Er2Mo2C3 (C2/m): calculated and measured properties

Volume. Calculations give 14.31 Å³/atom with r²SCAN+rVV10 and 14.44 Å³/atom with r²SCAN. Experiment gives 14.35 Å³/atom (diffraction).